Calculated properties

Q: What does PET-OMat-S (machine-learned potential) give for A15 Mo3Si (Pm-3n)?
A: The E_form is -0.33 eV per atom.
In the lab, Mo3Si (Pm-3n) shows a formation enthalpy of -118.4 kJ/mol (298 K, thermochemical tables).

Q: What does PET-OMAD-S (machine-learned potential) give for Pt2Ge3 (P-3m1)?
A: The E_form is -0.26 eV per atom.

Q: What does DFT-PBEsol give for InGa3P4 (P-4m2)?
A: The E_form is -0.34 eV per atom.

Q: What does DFT-PBEsol give for AuAlGa (R-3m) (superlattice with a 2 + 2 repeat)?
A: The E_form is -0.34 eV per atom.

Task: estimate the DFT-PBEsol result for Cu4ICl3 (P-43m).
Answer: E_form -0.37 eV per atom

Q: What does DFT-PBEsol give for YScGaN3 (P3m1)?
A: The E_form is -1.30 eV per atom.

Q: What does DFT (LDA) give for Heusler LiAg2Sn?
A: The E_form is -0.26 eV per atom.

Task: estimate the DFT-PBEsol result for antifluorite K2PtCl6 (Fm-3m).
Answer: E_form -1.28 eV per atom
Experimentally, it has a formation enthalpy of -299.5 kcal/mol (298 K).

Q: What does PET-OMAD-S (machine-learned potential) give for Cd4Te3Se (Cm)?
A: The E_form is -0.41 eV per atom.

Q: What does DFT (LDA) give for In3NP2 (P3m1)?
A: The E_form is -0.05 eV per atom.

Task: estimate the DFT-PBEsol result for HfVWC2 (R3m).
Answer: E_form -0.48 eV per atom

Task: estimate the DFT-r2SCAN result for TiO2(B).
Answer: E_form -3.37 eV per atom
Experimentally, TiO2 (phase not stated) has a formation enthalpy of -944.7 kJ/mol (298 K).